With r2SCAN, we obtain for Nb₅O₁₄Rb₃ [#157] a formation enthalpy of -2.78 eV/atom.
Calculations on Ra₂CmOsO₆ [#225] with r2SCAN yield a Cm 6d orbital occupancy per atom of 1.4, a centroid of the occupied Cm 6d PDOS (VBM set to zero) of -4.26 eV, a Cm 5f orbital occupancy per atom of 7.2, a centroid of the occupied Cm 5f PDOS (VBM set to zero) of -1.57 eV, an electron occupation of the 5d subshell per osmium atom of 5.3 and a centroid of the occupied Os 5d PDOS (E_VBM = 0) of -4.30 eV.
With r²SCAN+U, we obtain for Cr₂O₄Sr [#11] a ⟨V_Bader⟩(Sr) of 16.9 Å³, a ⟨V_Bader⟩(Cr) of 7.7 Å³ and a ⟨V_Bader⟩(O) of 13.0 Å³.
Calculations on Ga₆NTa₁₀ [#162] with r2SCAN (remark: metallic, and in good metals electrons carry most of the heat) yield a bulk modulus divided by modulus of rigidity of 1.73, a longitudinal acoustic velocity of 5.15 km/s, a S-wave velocity VS of 2.94 km/s, a Debye sound velocity vD of 3.27 km/s, a Debye characteristic temperature of 389 K and a minimum lattice contribution to the thermal conductivity of 0.98 W m⁻¹ K⁻¹.
Calculations on NiO₉Se₃Sr₂ [#2] with r²SCAN+U yield a total magnetic moment per atom of 0.00 μB/atom.
With r2SCAN, we obtain for Cd₂InLiS₄ [#8] an electron effective mass along b of 0.22 m_e, an electron m* at 23° relative to the a–b plane normal of 0.25 m_e and a me* at 4° from [101̄] of 0.27 m_e.
With r2SCAN, we obtain for PSc₃Te₂ [#15] an absorption cross section per particle volume (C_abs/V) for a small sphere immersed in water, 400 to 700 nm of 11 μm²/μm³ and an absorption cross section per particle volume (C_abs/V) for a small sphere immersed in water, 700 to 1350 nm of 14 μm²/μm³.
Calculations on CuLa₂Pd₄Zn₃ [#115] with r2SCAN yield an elastic constant C11 of 124 GPa, an elastic constant C12 of 81.1 GPa, an elastic constant C13 of 96.2 GPa, an elastic constant C33 of 132 GPa, an elastic constant C44 of 22.7 GPa and an elastic constant C66 of 22.4 GPa.
With r2SCAN, we obtain for AcLaN₂ [#166] an electric field gradient (EFG) Vzz at lanthanum nuclei of 3.02 ×10²¹ V/m², an asymmetry parameter of the electric field gradient at La of 0.00, an abs(CQ) for La of 15.1 MHz, a highest ν_NQR(La) of 3.23 MHz, an electric field gradient (EFG) Vzz at actinium nuclei of -8.80 ×10²¹ V/m² and an asymmetry parameter of the electric field gradient at Ac of 0.00.
Calculations on Cl₈Fe₂MnTl [#1] with r²SCAN+U+rVV10 yield a Nv at 300 K of 4.5e+20 cm^-3, a spacing between the uppermost valence band and the next one of like spin of 0.76 eV and an energy spacing ΔE between the α- and β-spin valence-band tops of 0.93 eV.
With r2SCAN, we obtain for Mg2Pt9Au [P4/mmm] a 5d-projected local density of states at the Fermi level per eV per platinum atom of 0.92 and a 5d-projected local density of states at the Fermi level per eV per gold atom of 0.24.
Calculations on PtRhRu₂ [#51] with r2SCAN yield a spectral width of the hyperbolic regime of 0.00 eV and an average interband ε₂ between 800 and 2500 nm of 92.
With r2SCAN, we obtain for Hf6CuSn2 [P-62m] a lightness (L*) of 77, a redness (a*) of -2, a b* value of 5 and a C* of 5.
With r2SCAN, we obtain for beta-MnNi a μ_Mn of 3.78 μ_B and a μ_Ni of 1.01 μ_B. In experiments on MnNi (P4/mmm), the ordered moment is 3.8 μB (for Mn, neutron diffraction).
Calculations on BiLiNaRb [#160] with HSE06 yield a calculated minimum vertical gap between the valence and conduction bands of 0.27 eV and a calculated band gap with SOC of 0.00 eV.
Calculations on CrGeMnO₆ [#102] with r²SCAN+U yield an electric field gradient (EFG) Vzz at manganese nuclei of 1.43 ×10²¹ V/m², an asymmetry parameter of the electric field gradient at Mn of 0.56, an abs(CQ) for Mn of 11.4 MHz, a highest ν_NQR(Mn) of 3.23 MHz, an electric field gradient (EFG) Vzz at chromium nuclei of -9.50 ×10²¹ V/m² and an asymmetry parameter of the electric field gradient at Cr of 0.22.